Computed values

| Formula | Space group | System | Theory | Remark | Result | experimental value |
|---|---|---|---|---|---|---|
| ordered W0.75Mo0.25C | Amm2 | uniaxially strained by +0.75% along [100] | MACE-MPA-0 (machine-learned potential) | - | energy relative to the unstrained cell 1.067 meV/atom; uniaxial stress, positive in tension 4.432 GPa | - |
| CoCuAl | F-43m | - | PBEsol | - | lowest optical phonon at the zone centre (negative if imaginary) 216.4 cm⁻¹ | - |
| BiNbO4 | I-4m2 | at a pressure of 15 GPa | r2SCAN | - | volume 14.7 Å³/atom | BiNbO4 (P-1) at ambient pressure: volume = 13.55 Å³/atom (diffraction) |
| Ti3Cr2N5 | C2/m | +0.8% biaxial strain parallel to (010) | MACE-MPA-0 (machine-learned potential) | - | energy relative to the unstrained cell 1.744 meV/atom; mean in-plane stress, positive in tension 3.749 GPa | - |
| CsCl-type RhIn | Pm-3m | - | SevenNet-l3i5 (machine-learned potential) | - | formation energy -0.45 eV/atom | - |
| cubic SrZrO3 | - | at a pressure of 5 GPa | GW (G₀W₀@PBE) | - | computed smallest direct gap 5.270 eV | - |
| Mg2ZnO3 | P-3m1 | uniaxially strained by +1.6% along [0001] | r2SCAN | - | mean transverse strain -0.298 % | - |
| cuprite-type Ag2O | - | - | PET-OMAD-S (machine-learned potential) | - | elastic constant C11 79.62 GPa; elastic constant C12 86.72 GPa; elastic constant C44 -2.70 GPa | - |
| Mg10GeBi | C2 | +1.6% biaxial strain in the (001) plane | LDA | - | computed band gap 0.00 eV | - |
| NiCuAl2 | P3m1 | - | SevenNet-0 (machine-learned potential) | - | bulk modulus 140 GPa | - |
| antifluorite Li2S | Fm-3m | +3.6% biaxial strain in the (110) plane | GW (G₀W₀@LDA) | - | computed smallest direct gap 5.548 eV | - |
| Ga2CO | R3m | - | SevenNet-l3i5 (machine-learned potential) | - | shear modulus (Hill average) 58.12 GPa; Young's modulus (Hill average) 151.9 GPa; elastic constant C11 270.1 GPa; elastic constant C12 138.9 GPa; elastic constant C13 62.80 GPa; elastic constant C33 172.1 GPa | - |
| zinc-blende CdTe | F-43m | +2.4% uniaxial strain along [001] | Stillinger-Weber (force field) | - | volume 34.8 Å³/atom | unstrained CdTe (F-43m): volume = 34.01 Å³/atom (diffraction) |
| B2 RuAl | Pm-3m | -3% biaxial strain in the (001) plane | PBEsol | - | density 8.315 g/cm³; mean distance to the nearest neighbour 2.554 Å; shortest distance from Ru to its first shell of neighbours 2.554 Å; longest distance from Ru to its first shell of neighbours 2.554 Å; strain normal to the (001) plane 3.101 % | unstrained RuAl (CsCl type (B2), Pm-3m): density = 7.87 g/cm³ (theoretical density) |
| HgMnSSe | Cm | - | PET-OMat-S (machine-learned potential) | doubtful | shear modulus (Hill average) 12.70 GPa; Young's modulus (Hill average) 35.03 GPa; Poisson's ratio (Hill average) 0.379; longitudinal speed of sound in a polycrystal 3.364 km/s; transverse speed of sound in a polycrystal 1.483 km/s; elastic Debye temperature 167.5 K | - |
| tetragonal perovskite BaTiO3 | - | +2% biaxial strain parallel to (001) | PET-OMat-S (machine-learned potential) | - | energy relative to the unstrained cell 7.422 meV/atom; mean in-plane stress, positive in tension 4.412 GPa | - |